{"compound": "Pb4Hg2Se5Te", "space_group": "P-3m1", "method": "r2SCAN+SOC", "atomic volume [Å³/atom]": 28.0}
{"compound": "CaTiO3", "space_group": "Imma", "method": "SevenNet-0 (machine-learned potential)", "atomic volume [Å³/atom]": 11.5, "observed": "CaTiO3 (Pnma): volume = 11.17 Å³/atom (298 K, diffraction)"}